Computed values

Q: What does TASK give for SmSCl (Pmmn) (remark: 4f levels left out)?
A: The calculated E_g^dir − E_g (TASK) is 0.04 eV.

Q: What does DFT (r2SCAN) give for Ca2PbBi2O9 (R-3)?
A: The E_form is -1.65 eV/atom.

Task: estimate the DFT (r2SCAN) result for Li2RaBaH6 (P4/mmm).
Answer: volume 13.4 Å^3/atom

Q: What does r²SCAN+rVV10 give for Sr2O(O2) (P4/mmm)?
A: The crystallographic density D_x is 4.72 g/cc, the energy relative to competing phases is 78 meV/atom and the cohesive energy of the solid is 4.92 eV/atom.

Q: What does DFT (PBE) give for CsCl-type TiRe?
A: The crystallographic density D_x is 12.83 g/cc, the energy relative to competing phases is -103 meV/atom, the cohesive energy of the solid is 6.94 eV/atom and the density of states at the Fermi level is 0.72 per eV per atom.

Task: estimate the r²SCAN+D4 result for the (103) surface of CuKrBr (P4/nmm).
Answer: surface formation energy 0.12 J m⁻²

Q: What does r²SCAN+rVV10 give for the (10-12) surface of BaAuP (P63/mmc)?
A: The workfunction is 2.90 eV.

Task: estimate the DFT (r2SCAN) result for RbNbB2O6 (P-1).
Answer: crystallographic density D_x 3.51 g/cc, energy relative to competing phases 43 meV/atom and cohesive energy of the solid 6.32 eV/atom

Q: What does DFT (r2SCAN) give for a (001)-oriented BaRe2Si2 surface (I4/mmm) (another cut)?
A: The surface formation energy is 1.09 J m⁻².

Q: What does DFT (r2SCAN) give for NdVO4 (P6_222)?
A: The E_form is -3.15 eV/atom.

Q: What does DFT (r2SCAN) give for Zn2GeO4 (Imma)?
A: The crystallographic density D_x is 6.08 g/cc, the energy relative to competing phases is 27 meV/atom and the cohesive energy of the solid is 4.32 eV/atom.
In the lab, Zn2GeO4 (R-3) shows a density of 4.823 g/cm³.

Task: estimate the DFT (PBE) result for a (001)-oriented chalcostibite CuSbS2 surface.
Answer: surface formation energy 0.14 J m⁻²

Q: What does r²SCAN+rVV10 give for Ca3Sn4Se7 (I4/mmm)?
A: The E_form is -1.24 eV/atom.

Q: What does r²SCAN+rVV10 give for Li2HfZrSb2 (P-4m2)?
A: The magnetization M is 0.00 μB per atom.

Task: estimate the DFT (r2SCAN) result for Pt2IrGa (P4/nmm).
Answer: E_form -0.30 eV/atom

Q: What does our DFT code (r²SCAN) give for Zn-doped (10^17.6 cm⁻³) AlSb alloyed with 50% GaSb and grown at 500 °C with an anion share of 0.27 (remark: in holes, at the solubility limit)?
A: The doping limit in cm⁻³ (log10) is 20.13.

Q: What does hybrid DFT (HSE06) give for RbTa(BO3)2 (R-3)?
A: The calculated E_g (direct) is 4.62 eV.

Q: What does DFT (r2SCAN) give for Si: the Si(001) surface with 1 Cl, 1 P and 4 H added, structure b8e4c5?
A: The energy change from the start is -5.27 eV.

Task: estimate the G0W0 from r²SCAN, with the vacuum from r²SCAN result for a (010)-oriented MgTeO4 surface (Cmmm).
Answer: quasiparticle ionisation energy (IE) from G_0W_0 9.27 eV and G0W0 electron affinity 5.67 eV

Q: What does HSE (33% exact exchange) defect energies in mass action give for GaSb, doped with 10^19 cm⁻³ Cd, grown at 400 °C with anion share 0.65?
A: The log10 of the free hole concentration p in cm⁻³ is 19.00 and the supersaturation in energy terms is -0.161 eV.

Q: What does VASP (PBE, half hole) give for the +2%-strained surface with F-Si-O-Si(CH2)(O)-F dimer units?
A: The core-level shift (CLS) of O 1s is -0.42 eV and the right-atom Si 2p BE shift is 3.09 eV.

Task: estimate the r²SCAN+U result for CsAgCrO5 (P2_1/m).
Answer: E_form -1.32 eV/atom

Q: What does r²SCAN+rVV10 give for Cs2PdCl4 (P4/mmm)?
A: The volume is 36.0 Å^3/atom.
When Cs2PdCl4 (P4/mmm) is measured, the volume is 36.76 Å³/atom (diffraction).

Q: What does hybrid DFT (HSE06) give for LaSb2O4Cl (P4/mmm)?
A: The calculated E_g (direct) is 2.55 eV.